Sr0.938Ru0.062O (Fm-3m), random alloy; DFT-r2SCAN; average volume per atom 16.5 Å³/atom
Al₂.₅₃₃Sb₁.₄₆₇C₃ (No. 166), configurationally random alloy; DFT-r2SCAN (remark: The cell didn't keep the structure that is given, since its atoms moved up to 1.2 Å from their sites, so its values are those of a distorted form); average volume per atom 14.6 Å³/atom
EuGa2I6 (R3); r2SCAN+rVV10; average volume per atom 40.9 Å³/atom
MgSi₀.₈₇₅Ge₀.₁₂₅P₂ (No. 122), configurationally random alloy; DFT-r2SCAN; average volume per atom 21.0 Å³/atom
Magnéli phase Ti₆O₁₁ (No. 2); r2SCAN+U; average volume per atom 10.6 Å³/atom; vs lab value: volume 10.57 Å³/atom (diffraction)
Nb₃Sn₀.₅Rh₀.₅ (No. 223), configurationally random alloy; DFT-r2SCAN; average volume per atom 17.8 Å³/atom
Pb₀.₂₅Mn₀.₇₅S (No. 225), configurationally random alloy; r2SCAN+rVV10; average volume per atom 19.6 Å³/atom
Al₃Ge (No. 221); DFT-r2SCAN; average volume per atom 16.5 Å³/atom
In₂PbF₄ (No. 139); r2SCAN+rVV10; average volume per atom 18.4 Å³/atom
CaV₀.₅Rh₀.₅O₃ (No. 62), configurationally random alloy; r2SCAN+U; average volume per atom 11.0 Å³/atom
LaCu0.25Rh0.75Ge2 (Cmcm), random alloy; DFT-r2SCAN; average volume per atom 20.5 Å³/atom
CrAgF₆ (No. 2); r2SCAN+U+rVV10; average volume per atom 12.4 Å³/atom
Al₃Ca₃SbSi₂O₁₄ (No. 150); DFT-r2SCAN; average volume per atom 11.9 Å³/atom
HoSmS₂Br₂ (No. 25); r2SCAN+rVV10; average volume per atom 29.5 Å³/atom
NbHf₄C₄ (No. 87); DFT-r2SCAN; average volume per atom 13.6 Å³/atom
Ta₂V₀.₇₅Mg₀.₂₅O₆ (No. 136), configurationally random alloy; r2SCAN+U; average volume per atom 11.6 Å³/atom
Ti₃ScN₄ (No. 65); DFT-r2SCAN; average volume per atom 9.9 Å³/atom
Pt₀.₇₆₂Mo₀.₂₃₈S₂ (No. 164), configurationally random alloy; r2SCAN+rVV10; average volume per atom 19.1 Å³/atom
Mo0.238Nb0.762Si2 (P6222), random alloy; DFT-r2SCAN; average volume per atom 14.2 Å³/atom
ThIBr₃ (No. 12); r2SCAN+rVV10; average volume per atom 38.5 Å³/atom
Ti4TaN4 (I4/m); DFT-r2SCAN; average volume per atom 10.6 Å³/atom
Ge₀.₉₃₃Hg₀.₀₆₇Te (No. 160), configurationally random alloy; r2SCAN+rVV10; average volume per atom 27.2 Å³/atom
(Fe₀.₂₅Rh₀.₇₅)₂O₃ (No. 167), configurationally random alloy; r2SCAN+U; average volume per atom 10.5 Å³/atom
VOF3 (P1); r2SCAN+rVV10; average volume per atom 12.1 Å³/atom; vs lab value: VOF3 (P21/c): volume 13.02 Å³/atom (183 K, diffraction)